Calculated properties

DFT-r2SCAN gives tetragonal zirconium dioxide (strained +3% in shear between [100] and [001]) (remark: without LO-TO splitting) a highest optical phonon frequency at Γ of 649 cm⁻¹. In the lab, unstrained ZrO2 (tetragonal, P42/nmc) shows a highest zone-centre phonon of 648 cm⁻¹ (powder, Raman spectroscopy).
EAM (force field) predicts that Ta3W2Mo (space group P3m1) (remark: without LO-TO splitting) has a highest optical phonon frequency at Γ of 212 cm⁻¹.
DFT-r2SCAN predicts that CoW2Ta2 (space group I4/mmm, no. 139) (remark: not the ground state; without LO-TO splitting) has a highest optical phonon frequency at Γ of 214 cm⁻¹.
DFT-PBEsol predicts that Pt2Ni2CuRu3 (space group Fmmm) (+2% biaxial strain in the (001) plane) (remark: without LO-TO splitting) has a highest optical phonon frequency at Γ of 257 cm⁻¹.
DFT-HSE06 gives Ti2As (space group P4/nmm, no. 129) (lattice fixed to that of Sc2As) (remark: without LO-TO splitting) a highest optical phonon frequency at Γ of 271 cm⁻¹.
DFT-PBEsol gives LaAsO4 (space group I41/amd) (remark: without LO-TO splitting) a highest optical phonon frequency at Γ of 827 cm⁻¹.
MACE-MPA-0 (machine-learned potential) predicts that V2Nb4CN (space group P-3m1, no. 164) (remark: without LO-TO splitting) has a highest optical phonon frequency at Γ of 526 cm⁻¹.
DFT-PBEsol predicts that Li5PSe (space group P4/mmm) (remark: without LO-TO splitting) has a highest optical phonon frequency at Γ of 458 cm⁻¹.